Li2BaTe2 (P-3m1) by PBE0 => calculated min. direct gap 3.750 eV
GaCl (Cmcm), +1.6% uniaxial strain parallel to [001] by B1WC => calculated min. direct gap 0.988 eV
GeHfO3 (R3m) by v2-sregTM => calculated min. direct gap 3.716 eV
scheelite-type BaMoO4 (I4_1/a), +0.75% (001) biaxial strain by DFT (PBEsol) => calculated min. direct gap 4.029 eV [lab value: unstrained BaMoO4 (scheelite, I41/a): optical gap 4.5 eV (powder, ball-milled 5 h at 500 rpm, crystallite size 24 nm, UV-Vis absorption)]
NaRbTe (F-43m) by RS-DDH => calculated min. direct gap 3.360 eV
3R-WS2, +3% [1-100]/[11-20] shear strain by DD-PBE0 => calculated min. direct gap 2.272 eV [lab value: unstrained WS2 (3R, R3m): smallest direct gap 2.06 eV (77 K, A exciton transition energy, exciton binding not added)]
BeAg2TiS4 (I-42m) by TPSSh => calculated min. direct gap 2.002 eV
HfSe2 (Pca21) by TPSS => calculated min. direct gap 1.183 eV [lab value: HfSe2 (1T, P-3m1): smallest direct gap 2.02 eV (reflectivity)]
Si3Ge2Sn (I-4m2), -2.4% uniaxial strain parallel to [001] by B3LYP => calculated min. direct gap 1.267 eV
Sc6TeS12 (R-3) by hybrid DFT (HSE06) (remark: doubtful) => calculated min. direct gap 0.639 eV
Ba2SrSeO6 (Fm-3m) by r2SCANh => calculated min. direct gap 4.248 eV
LiAgGa2Se4 (I-4) by hybrid DFT (HSE06) => calculated min. direct gap 2.317 eV [lab value: Li0.5Ag0.5GaSe2 (alloy, I-42d): band gap 2.2 eV]